Computed values

Within PET-OMat-S (machine-learned potential), ordered Sn₀.₃₇₅Si₀.₁₂₅Ge₀.₅ (space group Cm) (-1.5% [001] uniaxial strain) is found to have a V/N of 27.8 Å³ per atom.
Hf2Nb5 (space group R-3m) was studied in PBEsol, where its V/N equals 18.5 Å³ per atom.
In₃Al₄P₇ (space group R3m) was studied in HSE06, where its V/N equals 22.6 Å³ per atom.
Within rigid-ion Morse (force field), Mg₂SiO₄ (space group Cmc2₁) (+2.4% equibiaxial strain in (001)) is found to have a V/N of 9.4 Å³ per atom. In experiments on unstrained Mg2SiO4 (Pnma), the volume is 10.31 Å³/atom (77 K, diffraction).
Within HSE06, BaLaZn₂Si₂ (space group P3̄m1) (-2% equibiaxial strain in (0001)) is found to have a V/N of 24.1 Å³ per atom.
Within PBE0, trigonal silver fulminate (AgNCO) (space group R-3) (at 8 GPa) is found to have a V/N of 13.8 Å³ per atom. Experimentally, AgNCO (R-3) at ambient pressure has a volume of 16.27 Å³/atom (diffraction).
Within HSE06, Ba₂Ag₂SeTeF₂ (space group P4mm) is found to have a V/N of 24.0 Å³ per atom.
Within r2SCAN0+SOC, PbHg₃S₄ (space group I4̄2m) is found to have a V/N of 27.4 Å³ per atom.